DFT results

With PET-MAD-S 1.6 (machine-learned potential), we obtain for InSbTe2 in I4/mcm a lowest optical phonon at the zone centre (negative if imaginary) of -32.67 cm⁻¹.
Calculations on Ge2In2O5 in No. 164 with rVV10 yield a lowest optical phonon at the zone centre (negative if imaginary) of -183.5 cm⁻¹.
With MACE-MPA-0 (machine-learned potential), we obtain for RuPdNi2Ge4 in No. 6 a lowest optical phonon at the zone centre (negative if imaginary) of 87.36 cm⁻¹.
With EAM (force field), we obtain for Fe7Pt in No. 65 a lowest optical phonon at the zone centre (negative if imaginary) of 105.8 cm⁻¹.
Calculations on Hg2ZnTe3 in No. 119 with Stillinger-Weber (force field) yield a lowest optical phonon at the zone centre (negative if imaginary) of 44.28 cm⁻¹.
With PBEsol, we obtain for Cs2SiF6 in Fm-3m a lowest optical phonon at the zone centre (negative if imaginary) of 63.17 cm⁻¹, a mean electronic relative permittivity of 2.059, a long-wavelength refractive index (mean over directions) of 1.435 and a birefringence (extraordinary less ordinary index) of 0.000. In experiments on it, the refractive index is 1.38 (at 589.3 nm).
With PET-OMAD-S (machine-learned potential), we obtain for a nanosheet of ordered WSe1.5S0.5 (biaxial in-plane strain ε = +1%) a lowest optical phonon at the zone centre (negative if imaginary) of 98.74 cm⁻¹.
With SevenNet-l3i5 (machine-learned potential), we obtain for Mg2Cd2S3Se in P3m1 a lowest optical phonon at the zone centre (negative if imaginary) of 34.49 cm⁻¹.
With PET-MAD-S 1.6 (machine-learned potential), we obtain for PbSnTe2 in P4/mmm (+1.5% uniaxial strain along [100], other dimensions held) a lowest optical phonon at the zone centre (negative if imaginary) of -52.10 cm⁻¹.
Calculations on TiSiC2 in No. 160 (at the lattice parameters of ZrSiC2) with PBEsol yield a lowest optical phonon at the zone centre (negative if imaginary) of 175.9 cm⁻¹.
With PBE, we obtain for ScAl3O6 in R3 a lowest optical phonon at the zone centre (negative if imaginary) of 232.0 cm⁻¹.
With SevenNet-l3i5 (machine-learned potential), we obtain for SbAs in R3m (+4.5% shear strain between [11-20] and [0001]) a lowest optical phonon at the zone centre (negative if imaginary) of 124.6 cm⁻¹.